Calculated properties

CuGeP2 [I-42d] / MACE-MPA-0 (machine-learned potential) (remark: without LO-TO splitting) / highest zone-center phonon: 296 cm⁻¹
Au3BiSe4 [C2/m, no. 12], keeping the Ag3BiSe4 lattice / HISS / calculated band gap: 0.00 eV
NaBa2AgBr6 [R3, no. 146], 2 GPa / AM05 (remark: doubtful: it relaxed to a cell whose proportions differ from the given one's by over 8%) / calculated band gap: 3.03 eV
MoTi5N6 [P4/mmm, no. 123] / DFT-HSE06 / volume: 9.4 Å³ per atom
rhenium triboride (ReB3) [R-3m, no. 166] / SevenNet-0 (machine-learned potential) (remark: doubtful: it relaxed to a cell whose proportions differ from the given one's by over 8%) / volume: 9.8 Å³ per atom
NaLiSeO4 [I-4] / DFT-HSE06 / volume: 15.0 Å³ per atom
tetradymite Bi2Te2S, -1% uniaxial deformation along [11-20] / rVV10 / volume: 32.7 Å³ per atom; vs measured: unstrained Bi2Te2S (R-3m): volume = 32.29 Å³/atom (diffraction)
Sr6As3I2Cl [C2/m, no. 12] / DFT-r2SCAN / density: 4.140 g/cm³ / mean distance to the nearest neighbour: 3.158 Å / lattice constant a: 7.945 Å / lattice constant b: 13.76 Å / lattice constant c: 8.075 Å / β of the conventional cell: 109.1 °
HfNi2Ge [P63/mmc] / MACE-MPA-0 (machine-learned potential) / elastic constant C44: 78.28 GPa / Poisson's ratio (Hill average): 0.288 / longitudinal speed of sound in a polycrystal: 5.168 km/s / transverse speed of sound in a polycrystal: 2.821 km/s / elastic Debye temperature: 386.3 K
InB3SbAs3 [Pm] / DFT-r2SCAN / mean distance from the B site to its 4 nearest neighbours: 2.201 Å
BaPtSn2Si [I4mm, no. 107] / optB86b-vdW / formation energy: -0.69 eV per atom
Cs2H2S [C2/c, no. 15] / DFT-r2SCAN / electron effective mass: 0.51 electron masses
TaWAs2 [Imm2, no. 44], keeping the TaNbAs2 lattice / optPBE-vdW / density of states within about 0.2 eV of the Fermi level: 0.415 states/eV per atom / mean Fermi velocity: 4.336 10⁵ m/s
SrRuNi [Imma, no. 74] / DFT-r2SCAN (remark: without LO-TO splitting) / highest zone-center phonon: 218 cm⁻¹
Y6CrIn2N3 [C2/m] / DFT-PBEsol / formation energy: -0.91 eV per atom
alpha-cristobalite silica [P41212, no. 92] / DFT-HSE06 / calculated smallest direct gap: 7.418 eV; vs measured: SiO2 (P42/mnm): optical gap = 8.75 eV (single crystal, 290 K, optical absorption threshold)
TiMo3 [Fm-3m, no. 225] / DFT (LDA) / density of states within about 0.2 eV of the Fermi level: 0.752 states/eV per atom / mean Fermi velocity: 5.915 10⁵ m/s
PbZn2SeTe2 [Cm, no. 8] / MACE-MPA-0 (machine-learned potential) / lowest optical phonon at the zone centre (negative if imaginary): 20.68 cm⁻¹
rock salt gallium nitride [Fm-3m, no. 225], +2% uniaxial deformation along [001] / DFT-PBEsol / lowest optical phonon at the zone centre (negative if imaginary): 107.8 cm⁻¹ / lattice thermal conductivity across the c axis at 300 K: 7.289 W/(m K); vs measured: GaN (P63mc): thermal conductivity = 2 W/(cm K) (single crystal, 1e+18 carriers per cm³, in the basal plane, 298 K, n-type, laser flash)
Zr2VTa [R-3m, no. 166] / DFT-HSE06 (remark: not the ground state) / magnetic moment: 0.69 μB per atom
CdPtAgAu5 [Immm, no. 71] / DFT-PBEsol / longitudinal speed of sound in a polycrystal: 3.496 km/s / transverse speed of sound in a polycrystal: 1.383 km/s / elastic Debye temperature: 181.9 K
α-SnS [Pnma] / DFT-PBEsol (remark: doubtful: it relaxed to a cell whose proportions differ from the given one's by over 8%; without LO-TO splitting) / highest zone-center phonon: 275 cm⁻¹
CdHg2ZnTe4 [I-4, no. 82] / DFT-r2SCAN (remark: without LO-TO splitting) / highest zone-center phonon: 170 cm⁻¹
Sc2VPO8 [I-4m2, no. 119] / PET-MAD-S 1.6 (machine-learned potential) / transverse speed of sound in a polycrystal: 4.240 km/s / elastic Debye temperature: 632.0 K